Computed values

* Cd8S3Se3Te2 (space group Pm), neutral point defect V_S (site 1 of 2), 32-site supercell: HSE computed max. energy gap near E_F 1.794 eV, computed HOMO-LUMO energy gap ΔE_HL 1.794 eV
* NaNiAsO4 (space group R-3), point defect Mo_As, 1 in every 6 substituted: r2SCAN+rVV10 computed max. energy gap near E_F 1.619 eV, computed HOMO-LUMO energy gap ΔE_HL 0.430 eV
* BaMgAsH (space group P3m1), Ge substituting for As, 1 in 9: DSH (remark: doubtful) computed max. energy gap near E_F 1.366 eV
* Sn2Pt2S7Te (space group Cm), neutral point defect Pt_S (site 5 of 5), 24-site supercell: HSE computed max. energy gap near E_F 1.318 eV, computed HOMO-LUMO energy gap ΔE_HL 1.318 eV
* Cd2SnSe4 (space group I-42m), Al substituting for Cd, 1 in 10: GGA-PBEsol computed max. energy gap near E_F 0.695 eV, computed HOMO-LUMO energy gap ΔE_HL 0.000 eV
* LiAlP2S6, point defect Te_P in a sheet, 1 in every 8 substituted: HSE (remark: doubtful) computed max. energy gap near E_F 1.267 eV
* NiCdF6 (space group R-3), neutral Ni vacancy, 32-atom cell: HSE computed max. energy gap near E_F 3.330 eV, computed HOMO-LUMO energy gap ΔE_HL 3.330 eV, net μ_spin per cell 4 Bohr magnetons, largest local magnetic moment (spin contribution) 0.673 Bohr magnetons
* ordered InP0.75As0.25 (space group P-4m2): r2SCANh computed max. energy gap near E_F 1.221 eV, computed HOMO-LUMO energy gap ΔE_HL 1.221 eV
* Sr2In4O7N (space group Pma2), middle one of the dopant pairs: HSE (remark: doubtful: a label or description may not fit the structure that was computed) computed max. energy gap near E_F 1.552 eV, computed HOMO-LUMO energy gap ΔE_HL 1.552 eV, pair binding energy (negative = bound) 0.085 eV
* Ga6AlAs7 (space group R3), neutral point defect V_As (site 3 of 3), 42-site supercell: DD-PBE0 (remark: doubtful) computed max. energy gap near E_F 0.438 eV, net μ_spin per cell 1 Bohr magnetons
* Zn5S2SeTe2 (space group Cm), neutral point defect Se_i, 30-site supercell: HSE computed max. energy gap near E_F 2.150 eV, computed HOMO-LUMO energy gap ΔE_HL 2.150 eV
* Sc3In2Ga2N7 (space group R3m): GGA-PBEsol computed max. energy gap near E_F 1.617 eV, computed HOMO-LUMO energy gap ΔE_HL 1.617 eV
* Sc2InAl5N8 (space group Pm), neutral point defect V_N (site 5 of 8), 32-site supercell: HSE computed max. energy gap near E_F 2.477 eV, computed HOMO-LUMO energy gap ΔE_HL 0.000 eV
* Hf3SnS8 (space group P2/m), vanadium-for-hafnium substitution (site 1 of 2), 1 in every 6 substituted: HSE06+D3(BJ) computed max. energy gap near E_F 0.873 eV, computed HOMO-LUMO energy gap ΔE_HL 0.873 eV, net μ_spin per cell 1 Bohr magnetons, largest local magnetic moment (spin contribution) 1.016 Bohr magnetons
* CsZnAs (space group P-6m2), neutral point defect V_Cs, 36-site supercell: GGA-PBEsol computed max. energy gap near E_F 0.450 eV, computed HOMO-LUMO energy gap ΔE_HL 0.000 eV
* AcZn2PN4 (space group I-42m), neutral P-on-Zn antisite, 32-atom cell: GGA-PBEsol (remark: doubtful) computed max. energy gap near E_F 0.712 eV
* LiScNiSi (space group F-43m): HSE computed max. energy gap near E_F 0.940 eV, computed HOMO-LUMO energy gap ΔE_HL 0.940 eV
* Al2BP2As (space group P3m1), Pb substituting for Al (site 4 of 4), 1 in 16: HSE computed max. energy gap near E_F 0.704 eV, computed HOMO-LUMO energy gap ΔE_HL 0.000 eV
* C-type lanthanum oxide, point defect Pb_La (site 1 of 2), 1 in every 16 substituted: LDA computed max. energy gap near E_F 2.385 eV, computed HOMO-LUMO energy gap ΔE_HL 0.067 eV [observed: La2O3 (C-form, Ia-3): optical gap 5.6 eV (film, onset of strong absorption, UV absorption edge)]
* iron vanadate-IV: PBE0 (remark: not the ground state) computed max. energy gap near E_F 3.211 eV, computed HOMO-LUMO energy gap ΔE_HL 3.211 eV, largest local magnetic moment (spin contribution) 4.095 Bohr magnetons [observed: FeVO4 (P-1): ordered moment 4.51 μB (for Fe, the largest of three sites, along the ellipse's major axis, at 2 K, by neutron diffraction); FeVO4 (phase I, P-1): band gap 2.1 eV]
* 4H-silicon carbide, point defect W_Si (site 1 of 2), 1 in every 16 substituted: LDA computed max. energy gap near E_F 1.710 eV, computed HOMO-LUMO energy gap ΔE_HL 0.000 eV [observed: undoped SiC (4H, P63mc): band gap 3.26 eV (300 K)]
* CdGeO3 perovskite (space group Pnma), Si substituting for Ge, 1 in 8: r²SCAN computed max. energy gap near E_F 2.051 eV, computed HOMO-LUMO energy gap ΔE_HL 2.051 eV
* CsClF6 (space group R-3): RS-DDH computed max. energy gap near E_F 6.965 eV, computed HOMO-LUMO energy gap ΔE_HL 6.965 eV
* Y5ErO9 (space group P31m), middle one of the dopant pairs: HISS (remark: doubtful) computed max. energy gap near E_F 6.582 eV, computed HOMO-LUMO energy gap ΔE_HL 6.582 eV